DFT results

At the DFT-r2SCAN level, Sc incorporated on the Ta sublattice in orthorhombic TiTaSi4 (space group F222, no. 22) (25% Sc doping) shows a unit cell dimension a of 4.833 angstrom, a unit cell dimension b of 8.320 angstrom, a lattice constant c of 8.611 angstrom, a ⟨d⟩ from the doped site to its 10 NNs of 2.730 angstrom and a relative variation of the volume per atom of 1.474 %.

According to DFT-PBEsol, orthorhombic ordered PtGe0.5Si0.5 (space group Pmc2_1, no. 26) has a unit cell dimension a of 3.663 angstrom, a unit cell dimension b of 6.008 angstrom, a lattice constant c of 5.663 angstrom, a ρ of 13.08 g/cc, a mean NN distance of 2.442 angstrom and a shortest interatomic distance d_min of 2.404 angstrom.

At the DFT-r2SCAN level, Cd incorporated on the Na sublattice (site 2 of 3) in trigonal NaAgCl2 (space group P3m1, no. 156) (16.7% Cd doping) shows a unit cell dimension a of 3.957 angstrom, a lattice constant c of 19.42 angstrom, a ⟨d⟩ from the doped site to its 6 NNs of 3.010 angstrom and a relative variation of the volume per atom of 1.798 %.

According to DFT-PBEsol, P substituting for As in AuCu2AsS4 (space group P-42m) (1 in 4) has a unit cell dimension a of 5.402 angstrom, a lattice constant c of 5.184 angstrom, a ⟨d⟩ from the doped site to its 4 NNs of 2.110 angstrom and a relative variation of the volume per atom of -1.272 %.

At the DFT-PBE level, tetragonal ordered ZnS0.5Se0.5 (space group P-4m2, no. 115) shows a unit cell dimension a of 3.951 angstrom and a lattice constant c of 5.588 angstrom.

According to DFT-PBE, a film with its surfaces parallel to the (0001) planes of RhPd2 (thickness ≈ 14 Å, indexed as {111} in the underlying cubic cell) has a unit cell dimension a of 2.765 angstrom, a mean NN distance of 2.730 angstrom and an out-of-plane distance between the outermost atoms of 11.17 angstrom.

According to DFT-PBE, HfRhGa (space group P-62m) has a unit cell dimension a of 7.319 angstrom, a lattice constant c of 3.277 angstrom, a ρ of 11.51 g/cc, a mean NN distance of 2.680 angstrom and a shortest interatomic distance d_min of 2.597 angstrom. As measured, HfRhGa (P-62m) has a = 7.237, c = 3.296 Å (Fe2P type).

At the DFT-PBEsol level, As incorporated on the Te sublattice in rhombohedral germanium telluride (biaxial ε∥ = +1% on (0001), doping level 1/16) shows a unit cell dimension a of 4.197 angstrom, a lattice constant c of 10.17 angstrom, a ⟨d⟩ from the doped site to its 6 NNs of 2.798 angstrom and a relative variation of the volume per atom of -1.733 %.

According to DFT (LDA), hexagonal MnBi (manganese bismuth) (space group P6_3/mmc, no. 194) has a unit cell dimension a of 4.138 angstrom and a lattice constant c of 5.493 angstrom. When it is measured, a = 4.26, c = 6.08 Å (NiAs type).

According to DFT (LDA), rhombohedral ordered In0.5Al0.5P0.25As0.75 (space group R3m, no. 160) has a unit cell dimension a of 4.084 angstrom and a lattice constant c of 40.00 angstrom.

According to DFT-PBEsol, CoNiSi4 (space group P4/mmm) has a unit cell dimension a of 3.774 angstrom, a lattice constant c of 5.324 angstrom, a ρ of 5.036 g/cc, a mean NN distance of 2.300 angstrom and a shortest interatomic distance d_min of 2.296 angstrom.

At the DFT-PBE level, cubic CdSe (cadmium selenide) (space group Fm-3m, no. 225) shows a unit cell dimension a of 5.742 angstrom, a ρ of 6.713 g/cc, a mean NN distance of 2.871 angstrom and an average distance from Se to its 6 nearest neighbors of 2.871 angstrom. Experimentally, CdSe (cadmoselite (β), P63mc) has a density of 5.6 g/cm³.

According to r²SCAN+D3(BJ), Te incorporated on the Se sublattice (site 2 of 5) in monoclinic ordered HfSnS1.5Se2.5 (space group Pm, no. 6) (1 in every 10 substituted) has a unit cell dimension a of 6.592 angstrom, a unit cell dimension b of 3.723 angstrom, a lattice constant c of 12.39 angstrom, a ⟨d⟩ from the doped site to its 3 NNs of 2.885 angstrom and a relative variation of the volume per atom of 2.041 %.

At the DFT-PBE level, alpha-tungsten(VI) oxide (space group P4/ncc, no. 130) shows a unit cell dimension a of 5.341 angstrom, a lattice constant c of 7.969 angstrom, a ρ of 6.775 g/cc, a mean NN distance of 1.842 angstrom and a shortest interatomic distance d_min of 1.769 angstrom. In experiments on it, a = 5.288, c = 7.863 Å (diffraction). In experiments on WO3 (P21/c), the density is 7.16 g/cm³.

At the DFT-PBE level, α-NiS (space group P63/mmc) shows a unit cell dimension a of 3.450 angstrom, a lattice constant c of 5.191 angstrom, a ρ of 5.634 g/cc, a mean NN distance of 2.377 angstrom and a shortest interatomic distance d_min of 2.377 angstrom. When it is measured, a = 3.443, c = 5.362 Å (β, NiAs type, quenched from 600 °C, X-ray powder diffraction) and the density is 5.5 g/cm³ (NiAs type).

At the DFT-PBE level, wurtzite indium phosphide (space group P6_3mc, no. 186) shows a unit cell dimension a of 4.211 angstrom, a lattice constant c of 6.908 angstrom, a ρ of 4.565 g/cc, a mean NN distance of 2.580 angstrom and a shortest interatomic distance d_min of 2.580 angstrom. Experimentally, InP (F-43m) has a density of 4.74 g/cm³. Experimentally, InP (P63mc) has a = 4.142, c = 6.801 Å (nanostructure, X-ray diffraction).